Simulation summary

crystal & symmetry & system & theory & calculated smallest direct gap [eV] & experimental value \\
\hline
GeSi2O6 & #21 & +1% uniaxial strain along [100], other dimensions held & PBEsol & 4.603 & - \\
TiZrO4 & #59 & on the lattice of HfZrO4 & PBEsol & 2.128 & unstrained TiZrO4 (alloy, Pbcn): band gap = 3.65 eV (diffuse reflectance at room temperature) \\